{"compound": "Ba2ZrRuO6", "space_group": "C2/m", "method": "PBE", "mean interatomic distance between barium and its 8 nearest neighbouring atoms [Å]": 2.753}
{"compound": "As2CuO8Zn2", "space_group": "P-1, no. 2", "system": "(001) surface plane, 12.6 Å thick film", "method": "PBE+D3(BJ)", "IP [eV]": 7.7}
{"compound": "rutile SnO2", "space_group": "P42/mnm", "system": "(001) surface, 4.8 Å film", "method": "SCAN", "remark": "doubtful: it includes the strain energy of another functional's geometry", "specific surface energy [J/m2]": 2.4}
{"compound": "Br6CdCs2Mg", "space_group": "P-3m1, no. 164", "method": "r2SCAN", "calculated E_g^dir [eV]": 3.924}
{"compound": "As3Ga2In3Sb2", "space_group": "Cm, no. 8", "system": "neutral As on the In site (next to 1 As and 3 Sb), 30 atoms per supercell", "method": "PBEsol", "remark": "doubtful", "net spin magnetisation per cell [Bohr magnetons]": 0.222, "largest atomic spin magnetic moment [Bohr magnetons]": 0.035}
{"compound": "NiMoP2", "space_group": "P63/mmc", "system": "(11-20) surface, 5.0 Å film", "method": "PBEsol", "specific surface energy [J/m2]": 2.1}
{"compound": "hexagonal TeZn", "space_group": "P63mc, no. 186", "system": "(10-10) surface plane, 3.7 Å thick film", "method": "PBE+D3(BJ)", "remark": "doubtful: it includes the strain energy of another functional's geometry", "specific surface energy [J/m2]": 0.5, "expt.": "TeZn (F-43m): surface energy 0.56 J/m² ((110) face, fracture energy, fracture experiments)"}
{"compound": "Cr3Si", "space_group": "Pm-3n, no. 223", "system": "Nb atom occupying a Cr lattice site, 4.17% Nb doping", "method": "PBEsol", "DOS near E_F (about ±0.4 eV) [states/eV per atom]": 0.668}
{"compound": "HfTi3O8", "space_group": "Pm", "system": "neutral O vacancy (site 8 of 8), 24-atom cell, from the pure elements", "method": "PBE", "remark": "doubtful: it includes the strain energy of another functional's geometry", "E_form [eV]": 5.7}
{"compound": "Fe", "space_group": "Fm-3m, no. 225", "system": "(001) surface plane, 3.4 Å thick film", "method": "LDA", "remark": "doubtful", "specific surface energy [J/m2]": 4.1, "expt.": "Fe (Im-3m): mean surface energy 2.475 J/m² (extrapolated to 0 K, from the liquid's surface tension)"}
{"compound": "CaCdF4", "space_group": "P4/mmm, no. 123", "method": "PET-MAD-S 1.6 (machine-learned potential)", "volume [Å^3/atom]": 13}
{"compound": "HfO4Sn", "space_group": "Cmmm, no. 65", "system": "(010) surface plane, 13.8 Å thick film", "method": "PBEsol", "IP [eV]": 7.2}
{"compound": "Re2N", "space_group": "P63/mmc", "system": "(10-10) surface, 5.0 Å film", "method": "SevenNet-0 (machine-learned potential)", "specific surface energy [J/m2]": 1.4}
{"compound": "KMgSb", "space_group": "P4/nmm", "system": "(100) surface, 19.4 Å film", "method": "HSE06@PBE", "IP [eV]": 4.0}
{"compound": "B2Mo", "system": "slab model of the (11-20) surface, approx. thickness 11 Å, W instead of the outermost Mo", "method": "r2SCAN", "workfunction [eV]": 5.3}
{"compound": "CdSeSnTe", "space_group": "R3m, no. 160", "system": "(11-20) surface plane, 6.4 Å thick film", "method": "r2SCAN", "conduction band minimum below the vacuum level [eV]": 3.4}
{"compound": "S2W", "space_group": "P63/mmc, no. 194", "system": "2D sheet, thickness of 2 layers", "method": "PBE+D3(BJ)", "cleaving energy [J/m2]": 0.6}
{"compound": "AsCs2PSi", "space_group": "Ima2, no. 46", "system": "neutral P on the Si site, 30 atoms per supercell", "method": "PBEsol", "calculated widest band gap in the vicinity of the Fermi level [eV]": 0.529, "calculated energy separation between the highest filled and lowest empty states [eV]": 0.029}
{"compound": "LuScSi2O7", "space_group": "C2", "method": "PBEsol", "low-frequency dielectric constant": 10}
{"compound": "Al3As4In3PSb", "space_group": "Cm, no. 8", "method": "RPBE", "hole eff. mass (directional harmonic avg.) [m_e]": 0.133, "mixing enthalpy with respect to Cm In6SbAs4P and Cm Al6SbAs4P [meV/atom]": 4.409}
{"compound": "breithauptite (NiSb)", "space_group": "P63/mmc, no. 194", "system": "(11-20) surface plane, 3.9 Å thick film", "method": "PET-OMat-S (machine-learned potential)", "specific surface energy [J/m2]": 0.7}
{"compound": "AlO3Sc", "space_group": "C2/m, no. 12", "method": "PBE", "remark": "doubtful", "hole eff. mass (directional harmonic avg.) [m_e]": 2.304}
{"compound": "AlN", "space_group": "Fm-3m, no. 225", "system": "(110) surface plane, 10.0 Å thick film", "method": "LAK", "conduction band minimum below the vacuum level [eV]": 3.1, "expt.": "AlN (wurtzite, P63mc): electron affinity 1.9 eV (298 K)"}
{"compound": "Ga5AlN6", "space_group": "P31m", "system": "C substituting for N (site 3 of 3), 5.56% C", "method": "r2SCAN", "remark": "doubtful: the moment doesn't fit the electron count, so bands are partly filled on this k-mesh", "net spin magnetisation per cell [Bohr magnetons]": 0.867, "largest atomic spin magnetic moment [Bohr magnetons]": 0.200}
{"compound": "AuCoCuIn", "space_group": "F-43m, no. 216", "method": "LDA", "length of lattice vector a [Å]": 6.081}
{"compound": "C8NbTa7", "space_group": "C2/m, no. 12", "system": "neutral C vacancy (site 3 of 4), 32 atoms per supercell", "method": "PBE", "average outward relaxation of the first-neighbor shell around the defect [Å]": 0.043, "maximum displacement of a host atom from its unrelaxed position [Å]": 0.047}
{"compound": "Ta3NbO10", "space_group": "Amm2", "system": "N substituting for O (site 3 of 6), 1 in 20", "method": "SevenNet-0 (machine-learned potential)", "energy of substitution [eV]": 4.9}
{"compound": "Mg2S3SeZn2", "space_group": "Pmm2, no. 25", "method": "LDA", "calculated band-gap energy [eV]": 2.0}
{"compound": "AlC2NbTi2", "space_group": "P3m1, no. 156", "system": "Mo atom occupying a Nb lattice site (6-fold site), substituted fraction x = 1/8", "method": "MACE-MPA-0 (machine-learned potential)", "energy of substitution [eV]": 1.0}
{"compound": "In3Ga2As5", "space_group": "Cm", "system": "neutral Ga-on-In antisite (site 2 of 3), 30-atom cell", "method": "LDA", "calculated energy separation between the highest filled and lowest empty states [eV]": 0.000}
{"compound": "N2NbZr", "space_group": "P-6m2, no. 187", "method": "PBE", "DOS near E_F (about ±0.2 eV) [states/eV per atom]": 0.394, "average Fermi velocity [10⁵ m/s]": 4.170}
{"compound": "W2Mo2Se6TeS", "system": "sheet", "method": "optB86b-vdW", "remark": "doubtful: it includes the strain energy of another functional's geometry", "alloy formation energy referenced to the corresponding WMoSe3Te and WMoSe3S sheets [meV/atom]": -2.982}